DFT results

With r²SCAN, against HSE06's band edges, we obtain for the point defect H_i in half-Heusler ScAuSn in F-43m an E_f(H_i⁺, EF = E_VBM) of 1.87 eV.
Calculations on a (012) slab of orthorhombic BaLaCuTe3 (barium lanthanum copper telluride) in Pnma with r²SCAN+rVV10 (remark: perhaps lowered by a distortion) yield a surface energy of 0.6 J m⁻².
Calculations on Mn at infinite dilution in Ti3InC2 MAX phase with r²SCAN yield a solution energy of Mn of 0.35 eV, a Mn solution enthalpy at saturation of 0.36 eV and a relaxation volume of the Mn solute of -2.5 Å³.
With r²SCAN, we obtain for orthorhombic Sm-Ir-Cd compound Sm2Ir2Cd in Immm a formation energy from the elements of -0.7 eV per atom.
With r²SCAN+rVV10, we obtain for monoclinic Sn2SbTe4 in C2/m a net spin moment of 0.0 Bohr magnetons per atom.
With r²SCAN, we obtain for Sc3Al5O12 in Ia-3d a theoretical density of 3.86 g/cm^3, an energy relative to competing phases of 27 meV atom⁻¹ and an E_coh of 6.69 eV per atom.
Calculations on hexagonal Sc-Au-Hg compound Sc3Au2Hg3 in P-62m with r²SCAN yield a K0 of 92 GPa.
Calculations on trigonal Sc2O (scandium oxide) in P-3m1 with r²SCAN yield a calculated electronic band gap of 0.0 eV.
Calculations on tetragonal Nb-W compound Nb2W3(118) in I4/mmm with r²SCAN yield a surface energy of 3.3 J m⁻².
Calculations on tetragonal FeAlSi (iron aluminum silicide) in I4mm (pair: Al Si) with a learned potential yield a lowest two-atom swap energy from a machine-learned potential (MLIP-relaxed cells, no DFT relaxation) of 0.24 eV and a ΔE of the lowest-energy other atomic arrangement vs. the reference crystal by machine-learning force field (minimal cells, or any cell if clearly more stable than the reference, MLFF-relaxed and not DFT-relaxed) of -9 meV atom⁻¹.
With r²SCAN, we obtain for triclinic Ga27As26N(10-1) in P1 a surface energy of 0.7 J m⁻².
With r²SCAN, we obtain for orthorhombic Mn-Ni compound Mn2Ni(100) in Pnma a work function of 4.1 eV.
With G0W0 with the Wannier-Mott model (from r²SCAN), we obtain for FeSi-type RuSi in P213 (remark: estimated for the indirect exciton, with the direct one at 0.55 eV, and with the binding by the Wannier-Mott model) a calculated G0W0+BSE optical gap of 0.43 eV. Measurements on it find a band gap of 0.26 eV (electrical transport).
With r²SCAN, we obtain for ZnSnAsP in I212121 a theoretical density of 5.04 g/cm^3, an energy relative to competing phases of 5 meV atom⁻¹ and an E_coh of 3.01 eV per atom.
Calculations on the (102) surface of Y16Al15MoO48 in P-1 with r²SCAN yield a surface energy of 1.6 J m⁻².
Calculations on rhombohedral HfTiN2 (hafnium titanium nitride) in R-3m with r²SCAN yield a Wulff shape elongation of 1, a Wulff shape flatness of 1.01, a Wulff area fraction of the main facet family of 100 %, a mean specific surface energy of the Wulff polyhedron of 1.57 J m⁻², an E_f of a 5 nm nanoparticle of -1.757 eV per atom and a sphericity of the equilibrium crystal shape of 0.81.
With HSE06, we obtain for rhombohedral Ge2TeSe in R3m a calculated direct band gap of 0.90 eV and a calculated SOC-corrected band gap of 0.64 eV.
Calculations on stannite Cu2HgSnSe4(001) in I-42m with r²SCAN yield a r2SCAN molecular adsorption energy of H2O of -0.36 eV.
With r²SCAN+rVV10, we obtain for AlTaO4 in P2/c a net spin moment of 0.0 Bohr magnetons per atom.
Calculations on Cu3SbS4 in Pmn21 with r²SCAN yield a K0 of 76 GPa.
With r²SCAN, we obtain for tetragonal La5CS4(001) in I4/m (remark: on (001), next to La, at a higher saddle than the lowest, with the bond at 1.18 Å) a r2SCAN TS energy for N2 dissociation relative to the gas-phase molecule and clean surface of -0.14 eV.
With r²SCAN+rVV10, we obtain for a (10-1) slab of monoclinic Na2TaNiSe4 (sodium tantalum nickel selenide) in C2/c a surface energy of 0.2 J m⁻².
With PBE0, we obtain for triclinic Ag2CuPO4 in P1 a calculated direct band gap of 2.97 eV, a theoretical density of 5.81 g/cm^3 and an energy relative to competing phases of 88 meV atom⁻¹.
Calculations on tetragonal Ca-Sc-Ti-Rh compound CaSc2Ti2Rh5 in P4/mmm with r²SCAN yield a theoretical density of 7.42 g/cm^3, an energy relative to competing phases of 6 meV atom⁻¹, an E_coh of 5.54 eV per atom and a DOS at the Fermi level of 0.46 per eV per atom.